Q: What does DFT (r2SCAN) give for wurtzite lanthanum nitride (P63mc)?
A: The bulk modulus is 89 GPa.
Experiment gives LaN (Fm-3m) a bulk modulus of 135.5 GPa (powder, high-pressure XRD).

Task: estimate the r2SCAN, from the Fermi surface result for Tc4Os4CN (P-6m2).
Answer: average plasma frequency 6.04 eV

Task: estimate the hybrid DFT (HSE06) result for trifluorosulfonium tetrafluoroborate ((SF3)(BF4)) (I23).
Answer: calculated band gap 7.9 eV

Task: estimate the DFT (PBEsol) result for TlSbO2 (Pbcm).
Answer: net magnetization 0.0 μB per atom